Calculated properties

Q: What does DFT (PBEsol) give for a (110)-oriented FeRhPd surface in P4/nmm, #129 (5.7-Å-thick slab)?
A: The density of states within about 0.2 eV of the Fermi energy is 1.190 states/eV per atom, the spin polarisation of the electronic states near the Fermi level is -8.03 % and the largest single-site spin moment (m_max) is 3.044 μB.

Q: What does SevenNet-0+D3(BJ) (machine-learned potential) give for a phosphorus dopant on an oxygen site (2-fold site) in In2Ti2O7 in C2/m, #12 (1 of 21 replaced)?
A: The substitution energy E_sub is 5.7 eV.

Q: What does HSE12 give for the (100) surface of YMn2Si2 in I4/mmm (5.8 Å film) (remark: doubtful)?
A: The workfunction is 4.0 eV.

Q: What does DFT (PBEsol) give for Mg3La3IrPd2 in P-62m, #189?
A: The density of states within about 0.2 eV of the Fermi energy is 0.681 states/eV per atom.

Q: What does r2SCAN meta-GGA give for a tin dopant on an arsenic site (6-fold site) in Sr2CdAs2 in Cmc21, #36 (1 of 12 replaced)?
A: The lattice parameter a is 4.509 Å, the lattice parameter b is 17.06 Å, the unit-cell parameter c is 7.652 Å, the average bond length at the dopant site (2 nearest neighbors) is 2.817 Å and the relative variation of the volume per atom is 1.456 %.

Q: What does mBEEF give for a (10-10)-oriented HfV2B6 surface in P6/mmm, #191 (18.2-Å-thick slab)?
A: The workfunction is 5.5 eV.

Q: What does r2SCAN+SOC give for a neutral Rh vacancy (site 3 of 3) in La2Rh4InSn3 in P-4m2 (30-atom cell)?
A: The density of states within about 0.4 eV of the Fermi energy is 0.668 states/eV per atom.

Task: estimate the HSE06 hybrid DFT result for Cl substituting for Se in Hg3SSe2 in Cmc21 (25% Cl).
Answer: calculated energy separation between the highest filled and lowest empty states 0.000 eV

Task: estimate the PET-OMat-S (machine-learned potential) result for a manganese dopant on a hafnium site (site 2 of 2) in Hf3TaRu4 in P4/mmm, #123 (1 of 12 replaced).
Answer: substitution energy E_sub 1.2 eV

Q: What does r2SCAN meta-GGA give for a (100)-oriented VMn2Al5 surface in I4/mmm, #139 (3.8-Å-thick slab) (remark: doubtful)?
A: The workfunction is 4.5 eV.

Task: estimate the MACE-MPA-0 (machine-learned potential) result for a magnesium dopant on a nickel site in Ni3In in P63/mmc, #194 (1 of 18 replaced).
Answer: substitution energy E_sub -0.1 eV

Task: estimate the DFT (PBEsol) result for the (110) surface of FeCo2Ni in P4mm (5.2 Å film).
Answer: average nearest-neighbour interatomic distance 2.412 Å, z_max − z_min of the slab's atomic positions 3.481 Å and minimum distance between any two atoms 2.385 Å

Q: What does r2SCAN meta-GGA give for a (11-20)-oriented V2AlN surface in R-3m, #166 (5.7-Å-thick slab)?
A: The density of states within about 0.2 eV of the Fermi energy is 0.770 states/eV per atom.

Task: estimate the DFT (PBEsol) result for an iron dopant on a palladium site in TiPdNi4 in F-43m, #216 (1 of 4 replaced).
Answer: density of states within about 0.4 eV of the Fermi energy 1.100 states/eV per atom, spin polarisation of the electronic states near the Fermi level -20.52 %, net μ_spin per cell 5.042 μB and largest single-site spin moment (m_max) 3.040 μB

Task: estimate the HSE06 hybrid DFT result for a carbon dopant on an oxygen site in La9Al3O2 in P-3m1, #164 (1 of 4 replaced).
Answer: density of states within about 0.4 eV of the Fermi energy 0.621 states/eV per atom

Q: What does r2SCAN meta-GGA give for a copper dopant on an iridium site (site 2 of 2) in V3MnIr4 in Cmmm, #65 (1 of 16 replaced) (remark: doubtful)?
A: The lattice parameter a is 7.226 Å, the lattice parameter b is 7.796 Å, the unit-cell parameter c is 3.887 Å, the average bond length at the dopant site (12 nearest neighbors) is 2.681 Å and the relative variation of the volume per atom is -0.344 %.

Task: estimate the DFT-LDA result for the (10-11) surface of NiCu in R-3m (6.4 Å film).
Answer: workfunction 4.9 eV

Q: What does HSE06+D3(BJ) give for a freestanding sheet of RhTeCl in C2/m, #12 (2 layers thick)?
A: The calculated minimum direct band gap is 1.959 eV.
In experiments on bulk RhTeCl (C2/m), the band gap is 0.7 eV (295 K, transmission EELS excitation onset).

Q: What does DFT (PBEsol) give for a (100)-oriented ordered Sn0.5Si2Ge1.5C surface in Imm2, #44 (7.0-Å-thick slab)?
A: The surface energy is 1.0 J m-2.

Q: What does r2SCAN meta-GGA give for a neutral native fluorine interstitial in RbNaPtF6 in P312, #149 (relative to the pure elements, supercell of 27 atoms)?
A: The defect formation enthalpy ΔHf is 0.3 eV.

Task: estimate the SCAN+rVV10 result for a neutral iron antisite on the niobium site in Nb2FeB2 in P4/mbm, #127 (30-atom supercell).
Answer: density of states within about 0.4 eV of the Fermi energy 0.390 states/eV per atom, spin polarisation of the electronic states near the Fermi level 13.79 %, net μ_spin per cell 14.38 μB and largest single-site spin moment (m_max) 2.799 μB

Task: estimate the SCAN result for Sn substituting for Si in YSi2 in P6/mmm (1 in 16).
Answer: density of states within about 0.4 eV of the Fermi energy 0.493 states/eV per atom

Task: estimate the DFT (PBEsol) result for the neutral zinc vacancy in SrPt4ZnSb in P-1, #2 (42-atom supercell).
Answer: density of states within about 0.4 eV of the Fermi energy 0.325 states/eV per atom

Task: estimate the EV93 result for a zinc dopant on a palladium site in Pd3Au3Ga2 in P-62m, #189 (1 of 9 replaced).
Answer: density of states within about 0.4 eV of the Fermi energy 0.371 states/eV per atom